Calculated properties

C$_{10}$H$_{10}$N$_2$O$_2$ [P2$_1$/c]; r2SCAN+rVV10; mean Bader charge (C): 0.31 e; mean Bader charge (H): 0.20 e; mean Bader charge (O): -1.24 e; mean Bader charge (N): -1.30 e
Fe$_3$Pt$_4$Ta$_2$ [C2/m]; r2SCAN meta-GGA; electrons per atom (filled shells, Ta 5d): 4.0; band centre from the Fermi level (filled shells, Ta 5d): -3.27 eV; electrons per atom (filled shells, Fe 3d): 6.6; band centre from the Fermi level (filled shells, Fe 3d): -3.02 eV; electrons per atom (filled shells, Pt 5d): 8.9; band centre from the Fermi level (filled shells, Pt 5d): -4.30 eV
Sb6O5F8 [P1], 121Sb Mössbauer spectrum; r2SCAN+rVV10; mean isomer shift against InSb: -5.04 mm/s
Ba3Mo2O2(PO4)4 [P-1]; HSE06 hybrid DFT; calculated least direct gap: 2.83 eV
Ba$_2$O$_7$Si$_2$Zn [C2/c]; r2SCAN meta-GGA; elastic constant (C44): 29.2 GPa; elastic constant (C55): 39.7 GPa; elastic constant (C66): 30.4 GPa; elastic constant (C15): -15.6 GPa; elastic constant (C25): 4.9 GPa; elastic constant (C35): -16.6 GPa
Au$_5$GaSr [I$\bar{4}$m2]; r2SCAN meta-GGA; mean Bader charge (Sr): 1.46 e; mean Bader charge (Au): -0.42 e; mean Bader charge (Ga): 0.65 e
Cs$_4$I$_5$Tl [I4]; r2SCAN+rVV10; mean Bader basin volume (Cs): 41.9 Å³; mean Bader basin volume (Tl): 37.5 Å³; mean Bader basin volume (I): 61.5 Å³
CrNb$_6$Ru [I4/mmm]; r2SCAN meta-GGA; mean Bader charge (Nb): 0.28 e; mean Bader charge (Cr): -0.18 e; mean Bader charge (Ru): -1.48 e
CoFe$_2$Pd$_3$ [Cmmm]; r2SCAN meta-GGA; log moment slope with log volume: 0.35; hydrostatic bulk modulus: 176 GPa
Mn2InPaO6 [R3]; r2SCAN+U; nearest neighbours (Mn–O): 2.10 Å; nearest neighbours (In–O): 2.15 Å; nearest neighbours (Pa–O): 2.17 Å
C$_6$H$_6$NO$_5$P [Fdd2]; r2SCAN+rVV10; volume: 9 Å³ per atom [experiment: volume 9.93 Å³/atom (295 K, diffraction)]
Ag$_2$BaSSnTe$_3$ [P1]; r2SCAN+rVV10; band centre from the valence band top (filled shells, S 3p): -3.50 eV